DFT results

Calculations on orthorhombic Ag2CuSn (space group Pmm2) with PET-MAD-S 1.6 (machine-learned potential) yield a polycrystalline shear modulus in the Voigt-Reuss-Hill approximation of 23.49 GPa and a Young's modulus (Voigt–Reuss–Hill average) of 64.88 GPa.
Experimentally, GeO2 (P42/mnm) at ambient pressure has a C11 of 337.2 GPa (single crystal, ultrasonics) and a C12 of 188.2 GPa (single crystal, ultrasonics). Experimentally, GeO2 (rutile structure, P42/mnm) at ambient pressure has a C13 of 187.4 GPa (298 K) and a C33 of 599.4 GPa (298 K). Experimentally, GeO2 (tetragonal, P42/mnm) at ambient pressure has a shear modulus of 150 GPa (isotropic average) and a Young's modulus of 378 GPa (isotropic average). Calculations on rutile GeO2 (pressurized to 5 GPa) with PET-OMat-S (machine-learned potential) yield a polycrystalline shear modulus in the Voigt-Reuss-Hill approximation of 121.4 GPa, a Young's modulus (Voigt–Reuss–Hill average) of 310.0 GPa, an elastic stiffness constant C11 of 276.4 GPa, an elastic stiffness constant C12 of 194.0 GPa, an elastic stiffness constant C13 of 168.8 GPa and an elastic stiffness constant C33 of 524.0 GPa.
Experiment gives Ge (Fd-3m) a shear modulus of 54.6 GPa and a Young's modulus of 128 GPa. Calculations on hexagonal-diamond Ge with DFT (PBE) yield a polycrystalline shear modulus in the Voigt-Reuss-Hill approximation of 43.82 GPa, a Young's modulus (Voigt–Reuss–Hill average) of 105.6 GPa, an elastic stiffness constant C11 of 123.2 GPa, an elastic stiffness constant C12 of 32.38 GPa, an elastic stiffness constant C13 of 20.49 GPa and an elastic stiffness constant C33 of 144.4 GPa.
Calculations on hexagonal TiW3C2 (space group P63/mmc) with SevenNet-0 (machine-learned potential) yield a polycrystalline shear modulus in the Voigt-Reuss-Hill approximation of 23.92 GPa, a Young's modulus (Voigt–Reuss–Hill average) of 68.60 GPa, an elastic stiffness constant C11 of 210.4 GPa, an elastic stiffness constant C12 of 171.3 GPa, an elastic stiffness constant C13 of 143.3 GPa and an elastic stiffness constant C33 of 220.5 GPa.
Calculations on monoclinic Hf3Zr3Ti2O16 (space group C2) with SevenNet-l3i5 (machine-learned potential) yield a polycrystalline shear modulus in the Voigt-Reuss-Hill approximation of 49.68 GPa and a Young's modulus (Voigt–Reuss–Hill average) of 136.5 GPa.
Calculations on Fe7PtPd6 (space group P4/mmm) with SevenNet-l3i5 (machine-learned potential) yield a polycrystalline shear modulus in the Voigt-Reuss-Hill approximation of 49.29 GPa, a Young's modulus (Voigt–Reuss–Hill average) of 133.9 GPa, an elastic stiffness constant C11 of 218.2 GPa, an elastic stiffness constant C12 of 83.66 GPa, an elastic stiffness constant C13 of 150.1 GPa and an elastic stiffness constant C33 of 272.3 GPa.
With MACE-MPA-0 (machine-learned potential), we obtain for monoclinic Ti3TaO8 (space group P2/m) a polycrystalline shear modulus in the Voigt-Reuss-Hill approximation of 82.03 GPa, a Young's modulus (Voigt–Reuss–Hill average) of 212.7 GPa, a Poisson's ratio (Voigt–Reuss–Hill average) of 0.296, a longitudinal wave velocity of the polycrystalline aggregate of 7.101 km/s, a transverse elastic wave velocity in the polycrystal of 3.820 km/s and a ΘD (elastic) of 568.5 K.
Calculations on rhombohedral LaScB2Te6 (space group R-3) with MACE-MPA-0 (machine-learned potential) (remark: doubtful: it relaxed to a cell whose proportions differ from the given one's by over 8%) yield a polycrystalline shear modulus in the Voigt-Reuss-Hill approximation of 11.14 GPa, a Young's modulus (Voigt–Reuss–Hill average) of 29.00 GPa, an elastic stiffness constant C11 of 55.76 GPa, an elastic stiffness constant C12 of 24.61 GPa, an elastic stiffness constant C13 of 18.39 GPa and an elastic stiffness constant C33 of 20.57 GPa.
Experimentally, Au (Fm-3m) has a shear modulus of 28.5 GPa (polycrystal, hard-drawn), a Young's modulus of 79 GPa, a C11 of 190 GPa (fcc, 298 K), a C12 of 157 GPa (fcc), a C44 of 42 GPa (fcc, 298 K) and a Poisson's ratio of 0.42 (fcc). Calculations on face-centered cubic Au with SevenNet-l3i5 (machine-learned potential) yield a polycrystalline shear modulus in the Voigt-Reuss-Hill approximation of 9.85 GPa, a Young's modulus (Voigt–Reuss–Hill average) of 28.87 GPa, an elastic stiffness constant C11 of 154.2 GPa, an elastic stiffness constant C12 of 131.5 GPa, an elastic stiffness constant C44 of 8.96 GPa and a Poisson's ratio (Voigt–Reuss–Hill average) of 0.465.
When NbN (hexagonal epsilon-NbN, P63/mmc) is measured, the shear modulus is 200.5 GPa (ceramic, 300 K, ultrasonic interferometry). When NbN (ε, hexagonal, P63/mmc) is measured, the Young's modulus is 480 GPa. With MACE-MPA-0 (machine-learned potential), we obtain for delta′-NbN (space group P63/mmc) a polycrystalline shear modulus in the Voigt-Reuss-Hill approximation of 184.4 GPa, a Young's modulus (Voigt–Reuss–Hill average) of 470.8 GPa, an elastic stiffness constant C11 of 584.9 GPa, an elastic stiffness constant C12 of 186.4 GPa, an elastic stiffness constant C13 of 254.9 GPa and an elastic stiffness constant C33 of 609.3 GPa.
With DFT (PBEsol), we obtain for PbMgS2 (space group R-3m) a polycrystalline shear modulus in the Voigt-Reuss-Hill approximation of 35.80 GPa, a Young's modulus (Voigt–Reuss–Hill average) of 91.42 GPa, an elastic stiffness constant C11 of 106.9 GPa, an elastic stiffness constant C12 of 42.60 GPa and an elastic stiffness constant C13 of 50.09 GPa.
Experimentally, Si (Fd-3m) has a shear modulus of 66.6 GPa (isotropic aggregate from single-crystal elastic constants), a Young's modulus of 160 GPa (298 K) and a Vickers hardness of 11.7 GPa (175 g load). Experimentally, Si (phase not stated) has a Poisson's ratio of 0.22 (isotropic average). With DFT (PBE), we obtain for open-framework Si (Si24) a polycrystalline shear modulus in the Voigt-Reuss-Hill approximation of 47.24 GPa, a Young's modulus (Voigt–Reuss–Hill average) of 117.7 GPa, a ΔE vs. the cubic diamond phase of 90.32 meV per atom, a Poisson's ratio (Voigt–Reuss–Hill average) of 0.246 and a theoretical Vickers hardness (Hv, empirical model) of 7.134 GPa.
Calculations on cubic RbMgF3 (space group Pm-3m) (in the unit cell of KMgF3) with WC yield a polycrystalline shear modulus in the Voigt-Reuss-Hill approximation of 53.14 GPa, a Young's modulus (Voigt–Reuss–Hill average) of 132.8 GPa, an elastic stiffness constant C11 of 156.1 GPa, an elastic stiffness constant C12 of 54.18 GPa and an elastic stiffness constant C44 of 54.64 GPa.
As measured, Ni (Fm-3m) has a shear modulus of 76 GPa (electroformed), a Young's modulus of 205 GPa (bulk), a Poisson's ratio of 0.3 (annealed), a longitudinal speed of sound of 5480 m/s (polycrystal, unmagnetized) and a transverse speed of sound of 3 km/s (polycrystal, 295 K). Calculations on hcp Ni with MEAM (force field) yield a polycrystalline shear modulus in the Voigt-Reuss-Hill approximation of 89.60 GPa, a Young's modulus (Voigt–Reuss–Hill average) of 231.6 GPa, an energy relative to the face-centred cubic (fcc) structure of 9.97 meV per atom, a Poisson's ratio (Voigt–Reuss–Hill average) of 0.292, a longitudinal wave velocity of the polycrystalline aggregate of 5.851 km/s and a transverse elastic wave velocity in the polycrystal of 3.170 km/s.
With MACE-MPA-0 (machine-learned potential), we obtain for rhombohedral Zn3InScO6 (space group R3m) a polycrystalline shear modulus in the Voigt-Reuss-Hill approximation of 46.24 GPa, a Young's modulus (Voigt–Reuss–Hill average) of 124.0 GPa, an elastic stiffness constant C11 of 203.8 GPa, an elastic stiffness constant C12 of 121.4 GPa, an elastic stiffness constant C13 of 77.46 GPa and an elastic stiffness constant C33 of 208.0 GPa.
Calculations on In2ScAl2N5 (space group R3m) with PET-OMat-S (machine-learned potential) yield a polycrystalline shear modulus in the Voigt-Reuss-Hill approximation of 65.07 GPa, a Young's modulus (Voigt–Reuss–Hill average) of 169.7 GPa, an elastic stiffness constant C11 of 249.0 GPa, an elastic stiffness constant C12 of 93.19 GPa, an elastic stiffness constant C13 of 79.21 GPa and an elastic stiffness constant C33 of 300.6 GPa.
With PET-OMat-S (machine-learned potential), we obtain for cubic YNbFe4 (space group F-43m) a polycrystalline shear modulus in the Voigt-Reuss-Hill approximation of 48.98 GPa, a Young's modulus (Voigt–Reuss–Hill average) of 128.9 GPa, an elastic stiffness constant C11 of 173.6 GPa, an elastic stiffness constant C12 of 88.32 GPa, an elastic stiffness constant C44 of 53.73 GPa and a Poisson's ratio (Voigt–Reuss–Hill average) of 0.316.
Calculations on monoclinic Ag2AuIn3Sn2 (space group Pm) with SevenNet-l3i5 (machine-learned potential) yield a polycrystalline shear modulus in the Voigt-Reuss-Hill approximation of 6.24 GPa and a Young's modulus (Voigt–Reuss–Hill average) of 17.84 GPa.
With PET-OMAD-S (machine-learned potential), we obtain for rhombohedral In4AlSb2As3 (space group R3m) a polycrystalline shear modulus in the Voigt-Reuss-Hill approximation of 23.26 GPa, a Young's modulus (Voigt–Reuss–Hill average) of 60.34 GPa, an elastic stiffness constant C11 of 85.29 GPa, an elastic stiffness constant C12 of 32.85 GPa, an elastic stiffness constant C13 of 29.41 GPa and an elastic stiffness constant C33 of 92.29 GPa.
Calculations on Si4GeSn3 (space group Cm) with PET-OMat-S (machine-learned potential) yield a polycrystalline shear modulus in the Voigt-Reuss-Hill approximation of 37.42 GPa and a Young's modulus (Voigt–Reuss–Hill average) of 91.96 GPa.
With MACE-MPA-0 (machine-learned potential), we obtain for monoclinic MnFe3 (space group P2/m) a polycrystalline shear modulus in the Voigt-Reuss-Hill approximation of 80.95 GPa, a Young's modulus (Voigt–Reuss–Hill average) of 197.4 GPa, a Poisson's ratio (Voigt–Reuss–Hill average) of 0.219, a longitudinal wave velocity of the polycrystalline aggregate of 5.261 km/s, a transverse elastic wave velocity in the polycrystal of 3.155 km/s and a ΘD (elastic) of 462.3 K.
Calculations on LaYB8C4 (space group I4/mmm) with PET-OMat-S (machine-learned potential) yield a polycrystalline shear modulus in the Voigt-Reuss-Hill approximation of 79.46 GPa, a Young's modulus (Voigt–Reuss–Hill average) of 212.6 GPa, an elastic stiffness constant C11 of 288.3 GPa, an elastic stiffness constant C12 of 236.1 GPa, an elastic stiffness constant C13 of 85.76 GPa and an elastic stiffness constant C33 of 589.4 GPa.
Calculations on rhombohedral Ni3Pd (space group R-3m) with EAM (force field) yield a polycrystalline shear modulus in the Voigt-Reuss-Hill approximation of 59.57 GPa, a Young's modulus (Voigt–Reuss–Hill average) of 158.1 GPa, an elastic stiffness constant C11 of 253.6 GPa, an elastic stiffness constant C12 of 113.2 GPa, an elastic stiffness constant C13 of 93.77 GPa and an elastic stiffness constant C33 of 263.9 GPa.
With GFN1-xTB (tight binding), we obtain for hexagonal ZrCo6Si6 (space group P6/mmm) a polycrystalline shear modulus in the Voigt-Reuss-Hill approximation of 67.35 GPa, a Young's modulus (Voigt–Reuss–Hill average) of 179.1 GPa, an elastic stiffness constant C11 of 212.9 GPa, an elastic stiffness constant C12 of 134.1 GPa, an elastic stiffness constant C13 of 116.6 GPa and an elastic stiffness constant C33 of 499.1 GPa.